DFT results

In the lab, unstrained Sr2CuO3 (Immm) shows a volume of 14.54 Å³/atom (diffraction). With PBEsol, we obtain for orthorhombic distrontium copper trioxide in Immm, #71 (+2% biaxial strain in the (010) plane) an average volume per atom of 14.6 Å3/atom.
With HISS, we obtain for rhombohedral YCd2BiO6 in R3, #146 an elastic constant C13 of 110.0 GPa, an elastic constant C33 of 200.8 GPa, an elastic constant C44 of 70.81 GPa, a νH of 0.316, a speed of sound (longitudinal, polycrystalline) of 5.751 km/s and a transverse wave speed cT in a polycrystalline solid of 2.985 km/s.
With r2SCAN+SOC, we obtain for orthorhombic V6MoRh in Cmmm, #65 an average volume per atom of 13.5 Å3/atom.
With r2SCAN+D3(BJ), we obtain for tetragonal Li2CdTiO4 in I-4, #82 an ε∞ (isotropic average) of 3.549, a directionally averaged long-wavelength refractive index of 1.884 and a birefringence Δn (ne − no) of 0.068.
Calculations on cubic Ti2NbPt in Fm-3m, #225 with r²SCAN yield an electronic DOS in a window of about ±0.2 eV centered on the Fermi energy of 1.023 states/eV per atom, a mean Fermi speed of 2.797 10⁵ m/s, an isotropically averaged Drude plasma energy of 4.497 eV and a direction-averaged ρλ of 9.487 10⁻¹⁶ Ω m².
Calculations on hexagonal trinickel silicide in P63/mmc, #194 with HSE06 yield an average volume per atom of 10.4 Å3/atom.
Calculations on In5P3As2 in I-4m2 with LDA yield an average volume per atom of 25.6 Å3/atom.
With SCAN+rVV10, we obtain for rhombohedral TlKF2 in R-3m, #166 a directionally averaged hole effective mass (harmonic mean) of 3.141 m_e.
Calculations on trigonal LiScS2 in P-3m1, #164 with r²SCAN yield a formation enthalpy of -2.02 eV atom⁻¹.
Calculations on orthorhombic Cs2MgI3Br in Immm, #71 with vdW-DF-C09 (remark: doubtful) yield a directionally averaged hole effective mass (harmonic mean) of 2.574 m_e.
Calculations on TiAgAu in I4mm with MACE-MPA-0 (machine-learned potential) yield a formation enthalpy of -0.22 eV atom⁻¹.
With PBEsol, we obtain for monoclinic VAu in P21/m, #11 an electronic DOS in a window of about ±0.2 eV centered on the Fermi energy of 0.868 states/eV per atom, a mean Fermi speed of 3.376 10⁵ m/s, a VRH shear modulus G of 34.49 GPa, an aggregate Young's modulus Y (VRH) of 97.46 GPa, a νH of 0.413 and a speed of sound (longitudinal, polycrystalline) of 4.130 km/s.
With r²SCAN, we obtain for rhombohedral ScInN2 in R-3m, #166 (+1.6% biaxial strain in the (0001) plane) a unit cell dimension a of 3.317 Å, a c-axis lattice parameter of 15.56 Å, a crystallographic density Dx of 6.309 g/cm3, a nearest-neighbor distance averaged over all atoms of 2.297 Å, a shortest Sc–neighbor distance in the first coordination shell of 2.280 Å and a longest center-to-vertex distance in the Sc coordination polyhedron of 2.280 Å.
With r²SCAN, we obtain for In2Ga2AlAs5 in Imm2 an effective mass of electrons of 0.05 m_e.
Calculations on tetragonal Ra2MgF6 in I4/mmm, #139 with PBEsol yield a VRH shear modulus G of 33.47 GPa, an aggregate Young's modulus Y (VRH) of 85.29 GPa, an elastic constant C11 of 118.4 GPa, an elastic constant C12 of 37.10 GPa and an elastic constant C13 of 43.75 GPa.
With r²SCAN, we obtain for Ni2VPO7 in Cm a formation enthalpy of -2.02 eV atom⁻¹.